compound, symmetry, system, experiment, functional, remark, result
rutile SnO2, #136, "+1.6% [001] uniaxial strain, lateral dimensions fixed", -, DFT-PBEsol, -, strain energy 3.630 meV atom⁻¹; uniaxial normal stress (compression negative) 6.215 GPa
beta-tin Si, I41/amd, -, -, r2SCAN+D3(BJ), -, N(E) within ~0.2 eV of EF 0.334 states/eV per atom; mean carrier speed at the Fermi energy 12.99 10⁵ m/s
ZnMgSe2, #166, -, -, PET-OMat-S+D3(BJ) (machine-learned potential), without LO-TO splitting, ω_max(Γ) 269 cm^-1
ZnMg3O4, #123, -, -, DFT-PBE, -, cell volume per atom 9.9 Å³/atom
B2 AuTi, #221, -, "AuTi (Pmma): ordered moment = 0.15 μB (for Ti, at 2 K, by neutron diffraction, on a polycrystal)", DFT (LDA), -, N(E) within ~0.2 eV of EF 1.723 states/eV per atom; mean carrier speed at the Fermi energy 2.687 10⁵ m/s; largest local spin magnetic moment μ_spin 0.000 Bohr magnetons
GaAlN2, #166, -, -, DFT-PBE, -, C33 559.0 GPa; C44 132.9 GPa; Poisson's ratio (Hill) 0.214; polycrystalline longitudinal sound velocity 8.874 km/s; aggregate shear-wave velocity VS 5.352 km/s; elastic Debye temperature θD 844.2 K
Ru2WTa, #47, pressure: 10 GPa, -, PET-OMat-S (machine-learned potential), -, cell volume per atom 15.0 Å³/atom
rhombohedral Al4C3, R-3m, -1% uniaxial strain along [0001], -, PET-OMAD-S (machine-learned potential), -, strain energy 1.279 meV atom⁻¹; uniaxial normal stress (compression negative) -3.526 GPa
WTi2V2C5, R3m, +1.6% biaxial strain in the (0001) plane, -, PET-MAD-S 1.6 (machine-learned potential), -, cell volume per atom 9.9 Å³/atom
Mn2STe, #6, uniaxial [100] strain of -0.75%, -, DFT-PBEsol, doubtful: the gap is so narrow that the bands may be inverted, harmonic average of the effective mass of holes over crystal directions 0.707 m_e
Al2InScN4, #156, (11-20) plane strained biaxially by -0.75%, -, rSCAN, -, "calculated direct gap Eg,dir 2.167 eV"
Li6O2ClBr, #123, (001) plane strained biaxially by +2%, -, DFT (LDA), -, "strain energy 3.292 meV atom⁻¹; average in-plane normal stress (+ tensile, − compressive) 2.260 GPa"
Zn5Se4Te, I-4m2, +2% biaxial strain in the (100) plane, -, DFT-PBE, -, "strain energy 6.023 meV atom⁻¹; average in-plane normal stress (+ tensile, − compressive) 2.008 GPa"
fluorite-type CoSi2, #225, (001) plane strained biaxially by -1.6%, -, GFN1-xTB (tight binding), without LO-TO splitting, ω_max(Γ) 350 cm^-1
cubic K2SiF6, -, -, "highest zone-centre phonon = 722 cm⁻¹ (cubic, powder, infrared and INS)", DFT-PBEsol, without LO-TO splitting, ω_max(Γ) 717 cm^-1
zinc-blende CdTe, F-43m, -2% biaxial strain in the (001) plane, -, PW91, -, "strain energy 3.434 meV atom⁻¹; average in-plane normal stress (+ tensile, − compressive) -0.762 GPa"
Mo3WS7Se, #156, -, -, DFT-PBEsol, -, "calculated direct gap Eg,dir 1.185 eV"
BiNaS2, #141, (001) plane strained biaxially by +3%, -, PET-OMat-S (machine-learned potential), -, "strain energy 17.03 meV atom⁻¹; average in-plane normal stress (+ tensile, − compressive) 3.497 GPa"
SnC5Si2, P3m1, -, -, r2SCAN+SOC, -, cell volume per atom 11.0 Å³/atom
CuSnO2, -, two-dimensional crystal, -, MS2, doubtful, N(E) within ~0.2 eV of EF 0.215 states/eV per atom
VTeSe, -, "sheet, on the lattice of NbTeSe", -, DFT (LDA), -, lowest ω_opt(Γ) (< 0 if imaginary) 98.84 cm^-1
MnZnSb2O7, C2, "+1.6% uniaxial strain along [010], other dimensions held", -, DFT (r2SCAN), -, net magnetization 0.45 μB per atom
β-HgS, #216, -, "HgS (P3221): bulk modulus = 19.4 GPa (powder, high-pressure X-ray diffraction to 20 GPa)", PET-MAD-S 1.6+D3(BJ) (machine-learned potential), -, bulk modulus B 57 GPa
AuGa2AlP4, Pm, -, -, PET-OMat-S (machine-learned potential), -, bulk modulus B 77 GPa
LiErTa, P63/mmc, -, -, DFT (r2SCAN), -, N(E) within ~0.2 eV of EF 1.634 states/eV per atom; spin polarization P close to the Fermi level -29.65 %; largest local spin magnetic moment μ_spin 2.921 Bohr magnetons
Fe3Si, #225, pressure: 5 GPa, "Fe3Si (Cu2MnAl type, Fm-3m) at ambient pressure: ordered moment = 2.15 μB (for Fe, Fe II site)", DFT-PBE, -, N(E) within ~0.2 eV of EF 0.771 states/eV per atom; mean carrier speed at the Fermi energy 2.439 10⁵ m/s; spin polarization P close to the Fermi level -4.31 %; largest local spin magnetic moment μ_spin 2.481 Bohr magnetons; isotropically averaged Drude plasma energy 3.922 eV; (ρλ)_avg over directions 10.22 10⁻¹⁶ Ω m²
GaInP2, #31, "+3% shear, axes [001] and [100]", -, DFT-PBEsol, -, strain energy 2.055 meV atom⁻¹; stress in shear 0.970 GPa
WSeTe, -, "two-dimensional crystal, biaxial in-plane strain ε = +2.4%", -, DFT-PBEsol, -, lowest ω_opt(Γ) (< 0 if imaginary) 138.6 cm^-1
WTa2S6, #8, (001) plane strained biaxially by -2%, -, PBE+D3(BJ), -, calculated bandgap 0.00 eV
Ga3AlP2Sb2, Amm2, -, -, DFT-PBE, -, cell volume per atom 25.2 Å³/atom
TiMn2AuO4, #47, -, -, DFT (LDA), -, net magnetization 1.16 μB per atom
Fe2CdSr3O6, #12, -, -, PW91, -, formation energy from the elements -2.06 eV atom⁻¹